Q: What does rVV10 give for orthorhombic NbW3S8 (Pmm2)?
A: The N(E) within ~0.4 eV of EF is 0.227 states/eV per atom.

Task: estimate the PBEsol result for monoclinic CaMgZn4As4 (P2/m) (-1.2% isotropic strain within the (001) plane) (remark: without LO-TO splitting).
Answer: highest-frequency Γ mode without LO–TO splitting 237 cm⁻¹

Q: What does PBEsol give for tetragonal ordered Mg0.75Zn0.25O (P4/mmm) (at 5 gigapascals)?
A: The frequency of the lowest Γ-point optical mode (negative values denote imaginary frequencies) is 147.6 cm⁻¹ and the direction-averaged optical dielectric constant is 3.611.

Task: estimate the PBEsol result for bct Sn (I4/mmm).
Answer: V/N 26.4 Å³/atom
As measured, it has a volume of 29.51 Å³/atom (diffraction).

Task: estimate the PBEsol result for tetragonal ordered Si0.5Ge0.25Sn0.25 (P-4m2) (-1% isotropic strain within the (110) plane).
Answer: total energy per atom referenced to zero strain 1.995 meV atom⁻¹ and mean biaxial stress (tension positive) -1.279 GPa

Q: What does PET-OMAD-S (machine-learned potential) give for monoclinic Mg2GeO2Se2 (Cm)?
A: The V/N is 20.0 Å³/atom.

Task: estimate the LDA result for ThCr2Si2-type BaCo2As2 (I4/mmm) (opposite spins on successive (110) layers).
Answer: magnetization M 0.00 μ_B/atom

Q: What does r2SCAN give for HfZrO4 (I41/a) (+1% uniaxial strain along [001])?
A: The V/N is 11.2 Å³/atom.

Q: What does PBEsol give for HfVB2 (Pmn21)?
A: The theoretical band-gap energy is 0.00 eV.

Task: estimate the r2SCAN result for Ba2TiSnO6 (Fm-3m).
Answer: theoretical band-gap energy 3.44 eV

Task: estimate the PBEsol result for monoclinic ordered Ge1.5Si1.5N4 (C2) (+0.8% isotropic strain within the (001) plane) (remark: doubtful).
Answer: directional harmonic mean hole mass ⟨1/mh*⟩⁻¹ 1.498 m₀

Q: What does r2SCAN give for tetragonal YbHfWO6 (P4mm)?
A: The N(E) within ~0.2 eV of EF is 0.631 states/eV per atom.

Task: estimate the rVV10 result for monoclinic BiSbAs2O8 (Pm).
Answer: cell parameter a 4.823 Å, b-axis length 7.245 Å, cell parameter along the c axis 5.210 Å, volumetric mass density 5.584 g/cc, mean distance to the closest neighbouring atom 1.792 Å and conventional unit cell angle β 96.26 °

Q: What does HSE06 give for PbMg3S4 (R3m)?
A: The theoretical direct gap Eg,dir is 2.448 eV.

Task: estimate the rSCAN result for Sr2ZrSnO6 (I4/m) (+2.25% biaxial strain in the (001) plane) (remark: doubtful).
Answer: directional harmonic mean hole mass ⟨1/mh*⟩⁻¹ 2.079 m₀

Task: estimate the SevenNet-0 (machine-learned potential) result for monoclinic KAgH2O2 (Pm).
Answer: formation enthalpy -0.92 eV/atom

Task: estimate the r2SCAN result for monoclinic ordered W0.375Mo0.625N (Cm).
Answer: V/N 10.2 Å³/atom

Task: estimate the rev-vdW-DF2 result for orthorhombic ordered W0.25Mo0.75Te2 (Imm2) (uniaxial [001] strain of +0.5%).
Answer: cell parameter a 3.531 Å, b-axis length 28.11 Å, cell parameter along the c axis 6.154 Å, volumetric mass density 8.115 g/cc, mean distance to the closest neighbouring atom 2.733 Å and smallest first-neighbour distance of molybdenum 2.731 Å

Task: estimate the PET-MAD-S 1.6 (machine-learned potential) result for monoclinic KLaC2O6 (Cm) (+3% isotropic strain within the (001) plane).
Answer: V/N 13.8 Å³/atom

Q: What does PBE give for beta-MoGe2 (I4/mmm) (-0.5% biaxial strain in the (001) plane)?
A: The frequency of the lowest Γ-point optical mode (negative values denote imaginary frequencies) is 187.5 cm⁻¹.

Q: What does PBEsol give for B3NPAs (P3m1)?
A: The Debye temperature ΘD from the average sound velocity is 783.0 K.

Task: estimate the HSE06@PBE result for trigonal AgLiClBr (P3m1) (+3% isotropic strain within the (10-10) plane).
Answer: theoretical band-gap energy 3.32 eV

Q: What does LDA give for Co2AgCu3 (Pm) (remark: doubtful: it includes the strain energy of another functional's geometry)?
A: The formation enthalpy is 0.22 eV/atom.

Q: What does PBE give for rhombohedral NiPt (R-3m)?
A: The V/N is 13.6 Å³/atom.

Task: estimate the r2SCAN result for CdSnPbCl6 (P312).
Answer: formation enthalpy -1.23 eV/atom

Q: What does PBE give for orthorhombic ZrVSiGe (Pmm2) (+1.2% isotropic strain within the (001) plane)?
A: The N(E) within ~0.2 eV of EF is 0.886 states/eV per atom, the total energy per atom referenced to zero strain is 3.189 meV atom⁻¹ and the mean biaxial stress (tension positive) is 2.442 GPa.

Q: What does r2SCAN give for tetragonal Fe2Co5 (I4/mmm) (-1.5% biaxial (001) strain at constant perpendicular cell length) (remark: doubtful)?
A: The total energy per atom referenced to zero strain is 7.082 meV atom⁻¹ and the mean biaxial stress (tension positive) is -7.131 GPa.

Q: What does PBE give for a sheet of WTe2?
A: The E_vac − E_CBM is 3.35 eV.

Task: estimate the MACE-MPA-0 (machine-learned potential) result for tetragonal ordered Rb0.5K0.5Cl (P4/mmm) (uniaxial [100] strain of +0.5%).
Answer: V/N 35.2 Å³/atom

Q: What does r2SCAN give for orthorhombic TaAg (Cmmm)?
A: The V/N is 17.5 Å³/atom.

Task: estimate the MACE-MPA-0 (machine-learned potential) result for Rb4ZnPAs (R3m) (remark: without LO-TO splitting).
Answer: highest-frequency Γ mode without LO–TO splitting 380 cm⁻¹

Task: estimate the WC result for rhombohedral PbZnSSe (R3m).
Answer: theoretical band-gap energy 0.00 eV